DFT results

Compound, Space group, System, Theory, Remark, Result, experiment
Pb₆SSe₂Te₃, "C2/m, #12", -, PBEsol, doubtful, conduction-band effective mass 0.12 m₀, -
ZrHfN₂, "P4/mmm, #123", -, PBEsol, without LO-TO splitting, top zone-centre optical mode 526 cm^-1, -
Nb₂Br₇Cl, "Cm, #8", -, vdW-DF-cx, -, conduction-band effective mass 1.35 m₀, -
Al₃InC₃, "P-6m2, #187", "C-site N (NC) (4-fold site), substitution level 1/12", LDA, doubtful: it includes the strain energy of another functional's geometry, energy of substitution -3.57 eV, -
tetragonal ZrOS (100) surface, -, 10.7-Å-thick slab, r²SCAN, -, surface energy γ 0.97 J/m², -
Rh₂LiAs (110) surface, "Fm-3m, #225", 10.3-Å-thick slab, PBEsol, -, E_vac − EF 4.16 eV, -
orthorhombic PdGe (001) surface, -, 12.4-Å-thick slab, PBEsol, -, E_vac − EF 4.54 eV, -
BiTeCl, "P6₃mc, #186", "nanosheet, 1-layer slab", HSE06@PBE, doubtful, E_vac − E_VBM 7.24 eV, -
InScO₃ (0001) surface, "R-3, #148", 14.2-Å-thick slab, PBEsol, -, conduction band minimum below the vacuum level 3.06 eV, -
In₂TeSe, "Cm, #8", -, PBE+D3(BJ), -, lattice constant a 21.68 angstrom; unit cell dimension b 4.185 angstrom; c-axis lattice parameter 8.871 angstrom; mass density 5.593 g cm⁻³; average nearest-neighbor distance 2.729 angstrom; interaxial angle β in the conventional cell 105.1 deg, -
Cu₄I₃Br, "P-43m, #215", -, PBE0, doubtful: it includes the strain energy of another functional's geometry, ΔE_mix vs. F-43m CuI and F-43m CuBr 6.812 meV atom⁻¹, -
NbTaC₂, "P-6m2, #187", -, SevenNet-l3i5 (machine-learned potential), -, c44 110.4 GPa, -
Ge, -, -, PBEsol, -, mean atomic volume 23.2 A^3/atom, "volume = 22.64 Å³/atom (298 K, diffraction)"
TiZrBr₃Cl₃, "P31m, #157", "neutral vacant Br site (VBr), cell size N_atoms = 24", PBE+D3(BJ), -, average outward displacement of the defect's nearest neighbors 0.305 angstrom; displacement d_max of the most displaced host atom 0.388 angstrom, -
Pt₃S₂Se₄, -, nanosheet, rev-vdW-DF2, -, heat of formation -0.32 eV/atom, -
rock salt RbH, "Fm-3m, #225", -, LDA (VWN), -, computed smallest direct gap 2.489 eV, "optical gap = 4.91 eV (at an unstated temperature, by optical transmission)"